When La2AgSi (space group Fm-3m) is calculated with r2SCAN+D3(BJ), the ΔH_f is -0.48 eV atom⁻¹. When ScHfIrAg (space group F-43m) is calculated with MACE-MPA-0 (machine-learned potential), the ΔH_f is -0.56 eV atom⁻¹. When Cs3Rb3ZnHg2Te3 (space group Imm2) is calculated with r2SCAN, the mean nearest-neighbour (NN) distance of zinc for a coordination number of 8 is 3.817 Å. When SrPbZnO2ICl (space group Cm) is calculated with optB88-vdW, the harmonic average of the effective mass of holes over crystal directions is 0.949 m_e. We ran MS-PBEl on L12 TiPt3 (space group Pm-3m) and found that its volume per atom is 14.8 Å³ per atom. Experiment gives it a volume of 14.80 Å³/atom (diffraction). When Co5Al4Ge (space group P4/mmm) (+1% uniaxial strain along [001]) is calculated with BEEF-vdW, the N(E) within ~0.2 eV of E_F is 0.459 states/eV per atom, the spin polarization P close to the Fermi level is 29.41 %, the largest single-site spin moment (m_max) is 0.644 μ_B, the strain energy is 0.576 meV per atom and the uniaxial stress (tension positive) is 1.724 GPa. When Ti4S5Te3 (space group P3m1) is calculated with rVV10, the volume per atom is 22.9 Å³ per atom. We ran PET-OMat-S (machine-learned potential) on SrAgAuGe2 (space group I-4m2) (remark: without LO-TO splitting) and found that its highest Γ-point phonon frequency is 211 cm⁻¹.